crystal & symmetry & theory & remark & volume [Å³/atom] & experiment \\
\hline
Ir2CoZn & R3m & MACE-MPA-0 (machine-learned potential) & - & 13.7 & - \\
BaCo2P4 & I4/mmm & SG4 & - & 16.6 & - \\
Sr2Pd2CuGe3 & Pm & DFT (PBEsol) & - & 20.4 & - \\
YNi4SnAl2 & C2/m & BEEF-vdW & - & 15.9 & - \\
Y3NiAl3Ge2 & P-62m & DFT (PBEsol) & - & 18.8 & volume = 19.31 Å³/atom (diffraction) \\
ordered Pb3SnTe1.5S2.5 & Cm & DFT (PBEsol) & - & 28.4 & - \\
In2PBi & I-42d & DFT-LDA & - & 30.1 & - \\
AgCo2NiF8 & Cmmm & r²SCAN+rVV10 & not the ground state & 12.1 & - \\
Pt8Cu & I4/mmm & DFT (PBEsol) & - & 14.6 & - \\
Y5Ru2O12 & C2/m & DFT (PBEsol) & - & 12.9 & - \\
Li2BeSi & Imm2 & HSE06 hybrid DFT & - & 11.6 & - \\
ordered In0.5GaAl0.5PN & P2 & DFT (PBEsol) & - & 16.3 & - \\
Ag2Te2S & C2/m & SG4 & - & 25.9 & - \\
Zr2NbCo4Ge4 & Imm2 & HSE06 hybrid DFT & - & 14.2 & - \\
YGa3 & R-3m & r2SCAN meta-GGA & - & 19.1 & - \\
CoCu7 & P2_1/m & DFT (PBEsol) & - & 11.2 & - \\
Zr2TiMoZn2 & Cmmm & r²SCAN+SOC & - & 17.5 & - \\
SrMoNiP2 & I-4m2 & PET-OMat-S (machine-learned potential) & - & 18.5 & - \\
Bi3O4I & P4/mmm & DFT (PBEsol) & - & 18.8 & - \\
ordered Cd1.5Hg2.5BeSTe4 & Pm & DFT (PBEsol) & - & 29.9 & - \\
BaPbHgO2Br2 & Cm & MACE-MPA-0+D3(BJ) (machine-learned potential) & - & 25.2 & - \\
Fr2PdH6 & Fm-3m & PET-MAD-S 1.6 (machine-learned potential) & - & 23.6 & - \\
ordered ScTa0.5Nb0.5Pd6 & I4/mmm & SevenNet-0 (machine-learned potential) & - & 15.8 & - \\
Ru3Co3Cu2 & Pmm2 & r2SCAN meta-GGA & doubtful & 12.3 & - \\
ordered Nb2Se0.5S0.5 & Imma & HSE06+D3(BJ) & - & 16.6 & - \\
MgZn2WN4 & I-42m & PET-OMat-S (machine-learned potential) & - & 12.8 & - \\
Rb2LiCdF6 & Fm-3m & DFT (PBEsol) & - & 14.8 & - \\
ScTe (scandium monotelluride) & P6_3/mmc & SevenNet-l3i5 (machine-learned potential) & - & 25.6 & volume = 24.71 Å³/atom (293 K, diffraction) \\
V3Zn2N & P4_132 & r2SCAN meta-GGA & - & 11.6 & - \\
Y5Ru4Ni & P4/mmm & r²SCAN+rVV10 & - & 19.2 & - \\
La2C2N4ClF & Pm & optPBE-vdW & - & 15.5 & - \\
chalcopyrite silver indium disulfide & I-42d & BEEF-vdW & - & 25.9 & volume = 24.16 Å³/atom (diffraction) \\